Computed values

Task: estimate the PET-OMAD-S (machine-learned potential) result for rhombohedral Zr2CSi [No. 166].
Answer: formation energy per atom -0.8 eV per atom

Task: estimate the PBE+U result for orthorhombic RbCoGaF6 (rubidium cobalt gallium fluoride) [No. 74].
Answer: maximum spin magnetic moment on a single atom 2.790 Bohr magnetons

Q: What does DFT (r2SCAN) give for trigonal ordered InP0.5Sb0.5 [No. 156]?
A: The mean atomic volume is 30 Å3/atom.

When CsNiCl3 (P63/mmc) is measured, the volume is 25.93 Å³/atom (100 K, diffraction).
Q: What does DFT (r2SCAN) give for hexagonal CsNiCl3 (cesium nickel chloride) [No. 194]?
A: The mean atomic volume is 27 Å3/atom.